Computed values

| Formula | Space group | Case | Functional | Computed band-gap energy [eV] | expt. |
|---|---|---|---|---|---|
| WC-type zirconium monotelluride | - | - | hybrid DFT (HSE06) | 0.00 | - |
| ordered Hf0.5Zr0.5Si | - | (001)-oriented film, about 12 Å thick (on the ordered crystal's own axes), with Nb for the outermost Zr | DFT (PBE) | 0.00 | - |
| BiSbSeTe2 | No. 160 | isolated sheet, 2 layers | hybrid DFT (HSE06) | 0.66 | - |
| magnesium peroxide(11-20) surface | No. 166 | 6.3 Å film | HSE06@PBE | 4.42 | MgO2 (Pa-3): optical gap = 4.41 eV (nanostructure, UV-Vis absorption) |
| In2Ga4SeS5 | No. 8 | - | PBEsol+D3(BJ) | 0.97 | - |
| magnesium oxide(001) surface | - | 10.5 Å film | PBE0@PBE | 5.91 | bulk MgO (cubic, Fm-3m): band gap = 7.5 eV |
| TiNiSi2 | - | (001) film, about 10 Å thick (on the ordered crystal's own axes) | PW91 | 0.00 | - |
| Ge2BiSb3Te8 | No. 8 | - | hybrid DFT (HSE06) | 0.34 | - |
| rhombohedral tungsten disulfide | - | isolated sheet, 2 layers | HSE06@PBE | 1.90 | WS2 (R3m): band gap = 2.56 eV (film, 1 layer, UPS and inverse photoemission) |
| Li2MgMn3O8 | No. 166 | - | DFT (PBE) | 0.98 | - |
| ScInAlN3(11-20) surface | No. 156 | 7.8 Å film | revPBE | 0.39 | - |
| cobalt(311) surface | No. 225 | 13.8 Å film | RPBE | 0.00 | bulk Co (A1, Fm-3m): band gap = 0 eV (metallic, no gap) |
| CsRbPtI6 | No. 216 | - | hybrid DFT (HSE06) | 1.18 | - |
| CrB-type tungsten monoboride(001) surface | - | 10.9 Å film | WC | 0.00 | bulk WB (β, orthorhombic Bf CrB-type, Cmcm): band gap = 0 eV (metallic, no gap) |
| ordered PbS0.5Se0.5 | No. 160 | - | HSE06@PBE | 0.47 | PbS0.5Se0.5 (alloy, Fm-3m): band gap = 0.33 eV (300 K) |
| HSnPO3 | No. 9 | - | HSE06@PBE | 4.33 | - |